* tsumoite (BiTe), (0001) facet: RPBE adsorption energy of O by RPBE 2.00 eV, adsorption energy of H2O by RPBE -0.05 eV, adsorption energy of O less that of H2O by RPBE 2.05 eV
* Ba2Sb2O7 (Imma): DFT-HSE06 calculated band gap 2.92 eV
* warwickite-type MgGaO(BO₃): DFT-r2SCAN bulk modulus 164 GPa
* Mn₃Co₄Ga (Im-3m, #229): DFT-r2SCAN volume 11.4 Å³ per atom
* (010)-oriented ordered Zr₀.₁₂₅Ti₀.₈₇₅O₂ surface (P1, #1): DFT-r2SCAN surface energy 1.13 J/m²
* Cs₃Sr₂H₇ (I4/mmm, #139): DFT-r2SCAN volume 24.9 Å³ per atom
* rutile HfO₂: DFT-HSE06 calculated least direct gap 5.63 eV, calculated band gap with spin-orbit coupling 5.63 eV; vs observed: HfO2 (monoclinic, P21/c): smallest direct gap 5.61 eV (powder, 300 K, diffuse reflectance); HfO2 (phase not stated): band gap 5.9 eV
* Ti₂Ni₂Ga (P4₂/mnm, #136): DFT-r2SCAN bulk modulus 164 GPa